First-principles data

Crystal & Symmetry & Case & Method & Remark & Theoretical smallest direct gap [eV] & measured \\
\hline
hafnium platinum silicide (HfPtSi) & F-43m & +1% uniaxial strain along [001] & DFT-HSE06 & - & 2.717 & - \\
ordered AlP0.5Sb0.5 & Cm & - & DFT-HSE06 & - & 1.522 & - \\
ordered Cd0.25Zn0.75Se & Pmm2 & - & sX-LDA & - & 1.891 & Cd0.25Zn0.75Se (alloy, F-43m): band gap = 2.46 eV (film, 15 K, photoluminescence) \\
GeSiC2 & P-4m2 & - & r2SCAN0 & - & 3.591 & - \\
strontium silver telluride (SrAg2Te2) & I4/mmm & - & DFT-HSE06 & - & 1.324 & - \\
3R-AlCuO2 & - & +1% biaxial strain in the (10-10) plane & DFT (LDA) & - & 2.545 & - \\
cesium lithium zinc oxide (CsLiZnO2) & I-4m2 & - & HLE16 & - & 4.005 & - \\
RbCsGeBr4 & I4mm & - & DFT-HSE06 & - & 1.714 & - \\
gallium telluride (GaTe) & R3m & - & HSE06+D3(BJ) & - & 1.407 & GaTe (P63/mmc): smallest direct gap = 1.45 eV (film, optical transmission) \\
strontium aluminum sulfide (SrAl2S4) & I422 & +1.6% biaxial strain in the (110) plane & DFT-r2SCAN & - & 4.383 & - \\
ordered InP0.8As0.2 & R3m & - & TASK & - & 1.341 & - \\
calcium zinc oxide (CaZnO2) & P-4m2 & - & r2SCANh & - & 3.261 & - \\
perovskite ZnKF3 & - & at 10 GPa & DFT-HSE06 & - & 8.789 & - \\
scandium gold selenide (ScAuSe2) & R-3m & - & DFT-HSE06 & - & 2.470 & - \\
ordered ZnS0.25Se0.75 & I-42m & - & DFT-r2SCAN & - & 2.043 & - \\
Ga4PAsSb2 & R3m & at 6 GPa & HISS & doubtful & 0.680 & - \\
yttrium scandium gallium nitride (Y3Sc2Ga2N7) & R-3m & - & EV93 & - & 1.230 & - \\
AlGaB2N4 & Amm2 & -2.25% biaxial strain in the (001) plane & DFT (LDA) & - & 3.347 & - \\
wurtzite AlN & P63mc & - & r2SCANh & - & 5.711 & band gap = 6.2 eV (2H, 300 K) \\
SiO2 & Pbca & - & DFT-HSE06 & - & 8.018 & SiO2 (P42/mnm): optical gap = 8.75 eV (single crystal, 290 K, optical absorption threshold) \\
Mo3S2SeTe3 & Cm & - & r2SCAN+rVV10 & - & 1.272 & - \\
Ge5Si & Imm2 & - & DFT-PBEsol & - & 0.457 & - \\
KAlPH & P63mc & - & DD-RSH-CAM & - & 4.225 & - \\
copper cadmium gallium selenide (CuCd2GaSe4) & I-42m & on the lattice of CuHg2GaSe4 & HISS+SOC & - & 1.765 & - \\
lithium magnesium thorium telluride (Li2MgThTe4) & P2/m & - & DFT-PBEsol & - & 0.916 & - \\
YSc2InN4 & Pmmm & +0.75% biaxial strain in the (010) plane & sX-LDA & - & 1.517 & - \\
epsilon-InSe & P-6m2 & +1.6% uniaxial strain along [0001] & Hartree-Fock & - & 7.001 & unstrained InSe (P-6m2): band gap = 1.31 eV (4 K, near-band-edge photoluminescence peak) \\
Cd3Sb2S4Te2 & R-3m & - & r2SCAN+rVV10 & - & 1.227 & - \\
lithium indium sulfide (LiInS2) & Pmn21 & - & HSEsol & - & 2.155 & LiInS2 (Pna21): band gap = 3.57 eV (298 K) \\
bismuth aluminum oxide (BiAlO3) & R-3 & - & SG4 & - & 3.351 & - \\
Sr3AsBr3 & Pm-3m & - & DFT-HSE06 & - & 2.304 & - \\
aluminum niobium oxide (AlNbO4) & P2/c & +2% biaxial strain in the (100) plane, other dimensions held & DFT-PBEsol & - & 3.325 & - \\